Computed values

Q: What does GGA-PBEsol give for Mg4Sr4Si3Ge (space group Pm)?
A: The transverse acoustic velocity vT in polycrystalline form is 3.218 km s⁻¹ and the Debye temperature from elastic wave velocities is 362.7 K.

Task: estimate the r2SCAN-L result for NiRuGe2 (space group P4/mmm).
Answer: DOS near EF (about ±0.2 eV) 0.524 states/eV per atom and avg. Fermi velocity vF 4.090 10⁵ m/s

Task: estimate the GGA-PBEsol result for NaRhO2 (space group Fd-3m).
Answer: computed energy band gap 1.26 eV
Experimentally, NaRhO2 (R-3m) has a band gap of 1.8 eV (298 K, UV-vis diffuse reflectance).

Q: What does WC give for AlCoMn2 (space group F-43m)?
A: The magnetic moment per atom is 1.66 Bohr magnetons per atom.
In experiments on it, the saturation moment per atom is 0.5 μB (polycrystal, 5 K, SQUID magnetometry).

Task: estimate the r2SCAN+rVV10 result for FeBaSO (space group P21/m) (remark: doubtful).
Answer: effective mass of electrons 8.20 mₑ

Task: estimate the GFN1-xTB (tight binding) result for In2Ga2N3As (space group Pmm2) (+3.6% biaxial strain in the (010) plane).
Answer: lowest zone-center optical phonon frequency (negative if imaginary) 28.22 cm⁻¹

Q: What does r²SCAN give for Zr2Hf2As (space group P-3m1)?
A: The ΔEf is -0.34 eV per atom.

Task: estimate the HSE06 result for Lu4S (space group R-3m).
Answer: computed energy band gap 0.00 eV

Q: What does HSE06 give for WMoSi4 (space group Cmmm)?
A: The incompressibility is 235 GPa.

Task: estimate the vdW-DF-cx result for Fe4NbSc (space group F-43m).
Answer: DOS near EF (about ±0.2 eV) 1.060 states/eV per atom, spin polarization near the Fermi level -19.62 % and maximum local spin moment 1.599 Bohr magnetons

Q: What does HSE06 give for beta-GaCo (+2% strain along the [001] axis, no transverse cell relaxation) (remark: without LO-TO splitting)?
A: The maximum zone-center phonon frequency (no LO-TO splitting) is 231 cm⁻¹.

Task: estimate the vdW-DF-cx result for ScCu3 (space group I4/mmm).
Answer: V/N 13.8 Å³/atom

Task: estimate the HSE06 result for Ba2SrNBi (space group P4/mmm) (remark: doubtful: the gap is so narrow that the bands may be inverted).
Answer: effective mass of electrons 0.12 mₑ

Task: estimate the HSE06 result for AlCrS3 (space group Cmc21).
Answer: magnetic moment per atom 0.60 Bohr magnetons per atom

Q: What does LDA give for Ga4Ba2Te3Se5 (space group Pm)?
A: The ΔEf is -0.95 eV per atom.

Q: What does MACE-MPA-0 (machine-learned potential) give for Cu3WMg2 (space group P4/mmm)?
A: The Voigt–Reuss–Hill shear modulus is 45.54 GPa, the Young's modulus (Voigt–Reuss–Hill average) is 120.5 GPa, the C11 is 196.5 GPa, the C12 is 62.35 GPa, the C13 is 98.85 GPa and the C33 is 121.9 GPa.

Task: estimate the SevenNet-0+D3(BJ) (machine-learned potential) result for Cs3F2Br (space group P-3m1).
Answer: incompressibility 18 GPa

Q: What does r²SCAN give for cubic TiC (+1.5% strain along the [001] axis, no transverse cell relaxation)?
A: The computed energy band gap is 0.00 eV.

Q: What does r²SCAN give for ilmenite-type TiMgO3?
A: The ΔEf is -3.24 eV per atom.
Measurements on it find a formation enthalpy of -1570 kJ/mol (298 K, Kubaschewski's thermochemical tables).

Q: What does r2SCAN-L give for Ti4GePN2 (space group P-6m2)?
A: The ΔEf is -1.37 eV per atom.

Q: What does SevenNet-0 (machine-learned potential) give for HfGe5N8 (space group F-43m)?
A: The incompressibility is 227 GPa.

Q: What does r2SCAN+SOC give for Ti4CN (space group I-4m2)?
A: The V/N is 13.0 Å³/atom.

Task: estimate the r²SCAN result for AlIn2N3 (space group P-3m1) (under biaxial strain of -1.6% in the (0001) plane).
Answer: V/N 10.9 Å³/atom

Task: estimate the GGA-PBEsol result for Ag4S3 (space group I41/amd).
Answer: DOS near EF (about ±0.4 eV) 0.385 states/eV per atom, C11 63.58 GPa, C12 39.64 GPa, C13 64.22 GPa, C33 120.0 GPa and C44 -3.56 GPa